trigonal AgAlS2 (space group P3m1) was studied in r2SCAN, where its volume equals 18.4 Å³/atom. In experiments on AgAlS2 (P3m1), the volume is 18.14 Å³/atom (diffraction).
trigonal ordered In0.75Al0.25Sb (space group P3m1) was studied in HISS+SOC, where its calculated band gap equals 0.86 eV.
Within HSE06, ZrTa2Ti3 (space group P4/mmm) is found to have a calculated band gap of 0.00 eV.
tetragonal NbPtSi2 (space group P4/nmm) was studied in HSE06, where its lowest optical phonon at the zone centre (negative if imaginary) equals 73.00 cm⁻¹.
tetragonal Ta2CoRu5 (space group I4/mmm) was studied in r²SCAN+rVV10 (remark: doubtful: it includes the strain energy of another functional's geometry), where its formation energy equals -0.15 eV/atom.
Within r2SCAN, tetragonal B2AsP (space group P-4m2) is found to have an elastic constant C33 of 324.8 GPa, an elastic constant C44 of 175.2 GPa, a Poisson's ratio (Hill average) of 0.128, a Vickers hardness (empirical estimate) of 23.30 GPa, a longitudinal speed of sound in a polycrystal of 9.293 km/s and a transverse speed of sound in a polycrystal of 6.068 km/s.
Within TASK, orthorhombic RuAl2 (space group Pnma) is found to have a density of states within about 0.4 eV of the Fermi level of 0.335 states/eV per atom.
trigonal MgCd3SeTe3 (space group P3m1) (ε_[11-20] = -1.5%, uniaxial) was studied in HSEsol, where its volume equals 32.0 Å³/atom.
Within LDA, cubic MgLu3O (space group Pm-3m) is found to have a volume of 19.3 Å³/atom.
Within r2SCAN, hexagonal BaO (space group P6_3/mmc) (remark: doubtful) is found to have a lattice constant c of 5.576 Å.
tetragonal Fe2PtPd (space group P4/mmm) was studied in TPSS, where its density of states within about 0.2 eV of the Fermi level equals 0.686 states/eV per atom, its mean Fermi velocity equals 4.403 10⁵ m/s, its spin polarisation near the Fermi level equals -49.79 % and its largest spin moment on one atom equals 2.988 μB.
TiCu3 (space group Fm-3m) was studied in MACE-MPA-0 (machine-learned potential), where its shear modulus (Hill average) equals 34.99 GPa, its Young's modulus (Hill average) equals 97.05 GPa and its Poisson's ratio (Hill average) equals 0.387.
Ag2CdGeS2Te2 (space group Fmm2) was studied in LDA, where its bulk modulus equals 58 GPa.
Within HSE06+D3(BJ), laitakarite (Bi4Se2S) (1.5 GPa) is found to have a calculated band gap of 0.00 eV.
Within rMS-RPBEl, Y2IrRh (space group Fm-3m) is found to have a volume of 20.0 Å³/atom.
BaSrMg4Ag6 (space group P6/mmm) was studied in r²SCAN+SOC, where its density of states within about 0.4 eV of the Fermi level equals 0.445 states/eV per atom and its energy of mixing from SrMg2Ag3 and BaMg2Ag3 in the P6/mmm structure equals -0.961 meV/atom.
Within rMGGAC, trigonal InMnVH6 (space group P312) (remark: doubtful) is found to have a magnetic moment of 0.11 μB/atom.
Within HSE06, B1 InP ((110) in-plane biaxial strain of +0.5%) is found to have a calculated band gap of 0.00 eV. Measurements on unstrained InP (sphalerite, F-43m) find a band gap of 1.3 eV.
monoclinic BaCoS2O8 (space group C2/m) was studied in r²SCAN+rVV10, where its formation energy equals -1.98 eV/atom.
Within PBEsol+D3(BJ), BaCuP (space group P63/mmc) is found to have a density of states within about 0.2 eV of the Fermi level of 0.195 states/eV per atom.
orthorhombic LaNi2PC (space group Cmcm) was studied in r2SCAN, where its density of states within about 0.2 eV of the Fermi level equals 0.778 states/eV per atom.
Within PBEsol, trigonal Ba3P2O2S6 (space group P-3m1) is found to have a shear modulus (Hill average) of 14.47 GPa, a Young's modulus (Hill average) of 38.25 GPa, an elastic constant C11 of 42.91 GPa, an elastic constant C12 of 28.91 GPa and an elastic constant C13 of 22.63 GPa.
Within PET-OMat-S (machine-learned potential), orthorhombic ZnCd4SSe4 (space group Imm2) (remark: without LO-TO splitting) is found to have a highest zone-center phonon of 254 cm-1.
Within PBEsol, BaSeWO6 (space group P3) is found to have a density of 5.854 g/cm³, a mean distance to the nearest neighbour of 1.860 Å, a lattice constant a of 5.435 Å, a lattice constant c of 5.501 Å and a mean distance from the Se site to its 3 nearest neighbours of 1.761 Å.